Simulation summary

Sc2SiTe [No. 166], ε_biax = +1% in the (10-10) plane by hybrid DFT (HSE06) (remark: without LO-TO splitting) -> highest phonon wavenumber at q = 0 (without LO–TO splitting) 317 1/cm
ordered Hg0.25Cd0.75Te [No. 38], fixed HgZn3Te4 cell by DFT (PBEsol) (remark: without LO-TO splitting) -> highest phonon wavenumber at q = 0 (without LO–TO splitting) 202 1/cm
Y3LiAl2 [P4/mmm] by DFT (PBEsol) (remark: without LO-TO splitting) -> highest phonon wavenumber at q = 0 (without LO–TO splitting) 305 1/cm
lead tetrafluoride [No. 139], ε_biax = +0.5% in the (001) plane by rev-vdW-DF2 (remark: without LO-TO splitting) -> highest phonon wavenumber at q = 0 (without LO–TO splitting) 568 1/cm
InPdHf2 [No. 123] by HISS (remark: without LO-TO splitting) -> highest phonon wavenumber at q = 0 (without LO–TO splitting) 153 1/cm
Y2Rh [R-3m], on the lattice of La2Rh by DFT (PBEsol) (remark: without LO-TO splitting) -> highest phonon wavenumber at q = 0 (without LO–TO splitting) 162 1/cm
Ir5V [No. 123], fixed VPt5 cell by MACE-MPA-0 (machine-learned potential) (remark: without LO-TO splitting) -> highest phonon wavenumber at q = 0 (without LO–TO splitting) 181 1/cm
Ni2La [No. 227], fixed LaRh2 cell by DFT (PBEsol) (remark: without LO-TO splitting) -> highest phonon wavenumber at q = 0 (without LO–TO splitting) 135 1/cm
AgBa2O3 [No. 71] by DFT (r2SCAN) (remark: without LO-TO splitting) -> highest phonon wavenumber at q = 0 (without LO–TO splitting) 492 1/cm
ordered Ge0.25Si0.75 [No. 122] by MACE-MPA-0 (machine-learned potential) (remark: without LO-TO splitting) -> highest phonon wavenumber at q = 0 (without LO–TO splitting) 400 1/cm [observed: Ge0.25Si0.75 (diamond-type random alloy, Fd-3m): highest zone-centre phonon = 502 cm⁻¹ (film, 300 K, Raman scattering)]
ZrAg3KSe4 [No. 215], -0.8% axial strain in the [110] direction by DFT (PBEsol) (remark: without LO-TO splitting) -> highest phonon wavenumber at q = 0 (without LO–TO splitting) 288 1/cm
CuRhZr4 [No. 65], fixed Ti4RhCu cell by DFT (PBEsol) (remark: without LO-TO splitting) -> highest phonon wavenumber at q = 0 (without LO–TO splitting) 318 1/cm
ordered Ba0.5Sr0.5Ga [No. 123] by PET-MAD-S 1.6 (machine-learned potential) (remark: without LO-TO splitting) -> highest phonon wavenumber at q = 0 (without LO–TO splitting) 141 1/cm
ordered Cd0.5Hg0.5Se [No. 160] by DFT (r2SCAN) (remark: without LO-TO splitting) -> highest phonon wavenumber at q = 0 (without LO–TO splitting) 180 1/cm
GaPdMg [No. 187] by BEEF-vdW (remark: without LO-TO splitting) -> highest phonon wavenumber at q = 0 (without LO–TO splitting) 223 1/cm
ordered Mg0.6Zn0.4S [No. 12] by DFT (PBEsol) (remark: without LO-TO splitting) -> highest phonon wavenumber at q = 0 (without LO–TO splitting) 313 1/cm